| formula | symmetry | system | method | remark | result | experiment |
|---|---|---|---|---|---|---|
| α-ThCl$_4$ | - | - | PET-OMat-S (machine-learned potential) | - | volume 28.2 Å³ per atom | ThCl4 (I41/amd): volume = 26.88 Å³/atom (diffraction) |
| NaLaCoWO6 | P21/m | - | r²SCAN | - | lattice constant a 5.551 Å; lattice constant b 5.507 Å; lattice constant c 7.843 Å | - |
| 9R-RuBaO$_3$ | R-3m, No. 166 | substitutional Na impurity at the Ba site (site 2 of 2), 1 out of 6 | HISS | doubtful: the cells may differ in a second way, such as a distortion that only some of them made, so their differences needn't come from the stated change | density of states within about 0.4 eV of the Fermi level 0.251 states/eV per atom | - |
| tetragonal Ra$_2$GeO$_4$(0 0 1) surface | I4/mmm, No. 139 | 13.3 Å slab | GGA-PBEsol | - | calculated band gap 1.90 eV | - |
| tetragonal intermetallic MoNi$_{14}$Ga | P4/mmm, No. 123 | neutral interstitial H atom, 32-atom simulation cell, with respect to the elemental phases | GAM | doubtful: it includes the strain energy of another functional's geometry | defect formation energy 0.03 eV | - |
| güggenite (Cu$_2$MgO$_3$) | - | substitutional Bi impurity at the Cu site, doped with 25% bismuth | optB88-vdW | - | density of states within about 0.4 eV of the Fermi level 0.360 states/eV per atom | - |
| triclinic Al$_2$Ga$_2$N$_3$As | P1, No. 1 | substitutional S impurity at the As site (next to 1 Al and 3 Ga), 1 out of 4 | r²SCAN | - | lattice constant a 3.311 Å; lattice constant b 5.851 Å; lattice constant c 11.40 Å; mean distance from the doped site to its 4 nearest neighbours 2.272 Å; change in volume per atom -0.997 % | - |
| MgNiO2 | Pmmm | Cl substituting for O (next to 4 Mg and 2 Ni), 1 in 24 | r²SCAN | - | substitution energy 5.17 eV | - |